When CrCo2PdN (P4/mmm) is calculated with SevenNet-l3i5 (machine-learned potential), the atomic volume is 11.0 Å^3/atom.

We ran r²SCAN on Pb4Cd2TeSSe4 (C2) (+1.6% biaxial strain in the (100) plane) and found that its atomic volume is 28.3 Å^3/atom.

Measurements on unstrained CuAlO2 (R-3m) find a volume of 10.04 Å³/atom (diffraction). We ran GGA-PBEsol on delafossite CuAlO2 (R-3m) (+3% uniaxial strain along [1-100]) and found that its atomic volume is 10.1 Å^3/atom.

When Ag4BrCl2I (Ama2) is calculated with GFN1-xTB (tight binding), the atomic volume is 30.7 Å^3/atom.

We ran HSE06 on Mg2Mn2S3Te (R3m) and found that its atomic volume is 25.1 Å^3/atom.

Experiment gives unstrained SiSe2 (Ibam) a volume of 28.25 Å³/atom (diffraction). We ran r2SCAN+D3(BJ) on silicon diselenide (P-3m1) (-3% uniaxial strain along [11-20]) and found that its atomic volume is 21.1 Å^3/atom.

We ran r2SCAN+rVV10 on AsGa5InN5 (P3m1) and found that its atomic volume is 13.8 Å^3/atom.

In the lab, C14H16N2O6 (P-1) at ambient pressure shows a volume of 9.51 Å³/atom (298 K, diffraction). When C14H16N2O6 (P-1) (at 2 GPa) is calculated with r2SCAN+D3(BJ), the atomic volume is 7.7 Å^3/atom.

We ran vdW-DF2 on ScZrBi (I4/mmm) (-1.5% biaxial strain in the (110) plane) and found that its atomic volume is 25.8 Å^3/atom.

We ran GGA-PBEsol on Ni2RhW (I4/mmm) (-0.5% biaxial strain in the (100) plane) and found that its atomic volume is 12.3 Å^3/atom.

We ran GGA-PBEsol on AlFe14Mn (Cmmm) (+1% uniaxial strain along [001]) and found that its atomic volume is 11.0 Å^3/atom.

When wurtzite-kesterite Ag2S4SiZn is calculated with PET-MAD-S 1.6 (machine-learned potential), the atomic volume is 20.9 Å^3/atom.

We ran HSE06 on YGaCl6 (Fm-3m) and found that its atomic volume is 31.0 Å^3/atom.

When Pb2SnHgTe4 (P2/m) is calculated with GGA-PBEsol, the atomic volume is 31.2 Å^3/atom.

We ran GGA-PBEsol on Cd3V (Pm-3m) (-1.5% uniaxial strain along [110]) (remark: not the ground state; doubtful: the cells may be in different spin or electronic states, so their differences needn't come from the stated change) and found that its atomic volume is 18.0 Å^3/atom.

When CoO2Pt delafossite is calculated with r²SCAN, the atomic volume is 10.2 Å^3/atom.